Calculated properties

With GGA-PBEsol, we obtain for cubic perovskite cesium cadmium bromide a mean atomic volume of 32.9 A^3/atom. Measurements on it find a volume of 30.28 Å³/atom (diffraction). Calculations on WC-type molybdenum phosphide with rSCAN yield a mean atomic volume of 14.4 A^3/atom. Experimentally, MoP (P-6m2) has a volume of 14.35 Å³/atom (diffraction). With PET-OMat-S (machine-learned potential), we obtain for MgY2Ge2 (P4/mbm) a mean atomic volume of 22.5 A^3/atom. Calculations on Pb4CrBi3O13 (R3m) with PBE+U yield a mean atomic volume of 15.7 A^3/atom. With MS2, we obtain for copper(I) sulfide (Fm-3m) a mean atomic volume of 14.0 A^3/atom. Experiment gives Cu2S (P43212) a volume of 15.02 Å³/atom (diffraction). With GGA-PBE, we obtain for Mo<sub>4</sub>NbTi (P2/m) (at a pressure of 3 GPa) a mean atomic volume of 15.9 A^3/atom. With rigid-ion Morse (force field), we obtain for GeO<sub>7</sub>Sc<sub>2</sub>Si (Cm) ((001) in-plane biaxial strain of +0.8%) a mean atomic volume of 12.2 A^3/atom. With GGA-PBE, we obtain for CGe<sub>4</sub>PbSi<sub>4</sub> (R3m) a mean atomic volume of 21.3 A^3/atom. With GGA-PBEsol, we obtain for O<sub>6</sub>SnSr<sub>2</sub>Zr (Pmm2) (at a pressure of 6 GPa) a mean atomic volume of 13.3 A^3/atom. With GGA-PBEsol, we obtain for Cd<sub>4</sub>S<sub>4</sub>SeZn (Cm) (uniaxial strain ε = +2.4% along [010]) a mean atomic volume of 24.2 A^3/atom. Calculations on Bi<sub>4</sub>GeSnTe<sub>8</sub> (C2/m) ((001) in-plane biaxial strain of -0.75%) with GFN1-xTB (tight binding) (remark: doubtful: it relaxed to a cell whose proportions differ from the given one's by over 8%) yield a mean atomic volume of 27.6 A^3/atom. With GGA-PBE, we obtain for CsF<sub>6</sub>Mg<sub>2</sub>Rb (P-6m2) a mean atomic volume of 18.0 A^3/atom. With PET-OMat-S+D3(BJ) (machine-learned potential), we obtain for yttrium tantalate (P2<sub>1</sub>) ((001) in-plane biaxial strain of -2%) a mean atomic volume of 11.6 A^3/atom. Experiment gives unstrained YTaO4 (P2/c) a volume of 12.21 Å³/atom (diffraction). With GGA-PBE, we obtain for C<sub>2</sub>NbSi (P6<sub>3</sub>mc) (at a pressure of 8 GPa) a mean atomic volume of 12.0 A^3/atom. With PET-OMat-S (machine-learned potential), we obtain for PdMnTe2Se2 (P2/m) a mean atomic volume of 23.7 A^3/atom. Calculations on Al<sub>5</sub>CoCuIrPt<sub>2</sub> (Pm) with SevenNet-0 (machine-learned potential) yield a mean atomic volume of 13.7 A^3/atom. Calculations on gallium(III) telluride (R-3m) with PBE+D3(BJ) yield a mean atomic volume of 25.8 A^3/atom. With LDA, we obtain for CuLiN<sub>2</sub>Pb (P-4m2) a mean atomic volume of 12.6 A^3/atom. With GGA-PBEsol, we obtain for NiFe (Pm-3m) a mean atomic volume of 11.1 A^3/atom. In the lab, NiFe (P4/mmm) shows a volume of 11.49 Å³/atom (diffraction). Calculations on alpha-gallium oxide ((0001) in-plane biaxial strain of -2.4%) with r²SCAN yield a mean atomic volume of 9.4 A^3/atom. In the lab, unstrained Ga2O3 (C2/m) shows a volume of 10.44 Å³/atom (273 K, diffraction). With PET-OMat-S (machine-learned potential), we obtain for wurtzite GeSi (P6<sub>3</sub>mc) ((0001) in-plane biaxial strain of +3%) a mean atomic volume of 23.1 A^3/atom. With rigid-ion Morse (force field), we obtain for zirconium titanate (Cm) ((001) in-plane biaxial strain of +2%) (remark: doubtful) a mean atomic volume of 14.2 A^3/atom. With GGA-PBE, we obtain for AlGa<sub>3</sub>N<sub>4</sub> (P3m1) a mean atomic volume of 11.6 A^3/atom. With GGA-PBE, we obtain for BaHf<sub>2</sub>O<sub>6</sub>Sr (P4/mmm) ((110) in-plane biaxial strain of +0.8%) a mean atomic volume of 14.7 A^3/atom.